DFT results

crystal  space group  case  experiment  functional  result
CNNbTi  #187  -  -  WC  DOS within ~0.2 eV of EF 0.469 states/eV per atom
CuHfPtZn  #119  -  -  PET-MAD-S 1.6 (machine-learned potential)  shear modulus (VRH average) 35.05 GPa; modulus of elasticity (Hill average) 97.98 GPa; elastic stiffness coefficient c11 177.1 GPa; elastic stiffness coefficient c12 161.7 GPa; elastic stiffness coefficient c13 135.2 GPa; elastic stiffness coefficient c33 222.8 GPa
r-boron nitride  -  (0001) plane strained biaxially by +1.5%, remaining dimensions unchanged  BN (hexagonal (h-BN), P63/mmc): smallest direct gap = 6.45 eV (film, doped, 300 K, photocurrent excitation spectroscopy)  r2SCAN+rVV10  calculated Eg (direct) 5.256 eV
potassium azide (KN3)  #123  -  -  MS0  me* 0.73 m_e